GaSbO₄ [#65] by an optimally tuned hybrid (PBE-based, with a spin-orbit correction) => calculated excess of the least direct gap over the band gap, by the optimally tuned hybrid 0.00 eV
Tl₂InSb [#129] by r2SCAN => volume 30.0 Å³ per atom
PH₄Br [#129] by r2SCAN+rVV10 => formation energy -0.23 eV per atom; vs experiment: formation enthalpy = -127.6 kJ/mol (298 K)
SbPS₄ [#20] by HSE06+D3 => formation energy -0.26 eV per atom
K₄Ba₂As₂O [#139] by r2SCAN+rVV10 => formation energy -1.16 eV per atom
CaCu₂Al₃ [#191] by r2SCAN+rVV10 => field gradient Vzz at Ca 1.42 10²¹ V/m², asymmetry η of the gradient at Ca 0.00, frequency of ⁴³Ca's highest NQR line 0.30 MHz, quadrupole coupling of ⁴³Ca 1.40 MHz
LuCuS₂ [#62] by r2SCAN+D4, averaged at 300 K => mean hole mass 1.08 mₑ
TiRuRhIn [#166] by r2SCAN => energy above competing phases 15 meV/atom, states at Fermi level 0.13 per eV per atom
MgS [F-43m] by r2SCAN => volume 22.7 Å³ per atom; vs experiment: MgS (Fm-3m): volume = 17.61 Å³/atom (diffraction)
Ca₃ErGa₂ [#31] by r2SCAN => density 4.30 g/cm³, energy above competing phases 40 meV/atom, states at Fermi level 0.76 per eV per atom
RbAuO [#139] by HSE06 => magnetic moment 0.00 μB per atom
CaBiI [#11] by r2SCAN => width of the hyperbolic range of photon energy 1.46 eV, chroma C* 25, lightness L* 74, redness a* 8, yellowness b* 23, share of sunlight that a flat surface absorbs 46 %